Computed values

PBE gives ordered Mg0.5Cd0.5Se (R3m) a formation energy of -0.93 eV per atom.

LAK gives Ti2Ag (I4/mmm) (remark: doubtful: it includes the strain energy of another functional's geometry) a formation energy of 0.09 eV per atom. Measurements on it find a formation enthalpy of -6.901 kJ/mol, or -0.02384 eV/atom (powder, direct synthesis calorimetry).

PBEsol gives YGaN2 (P-4m2) a formation energy of -0.91 eV per atom.

PBEsol predicts that TiNbCP (P4/mmm) has a formation energy of -0.61 eV per atom.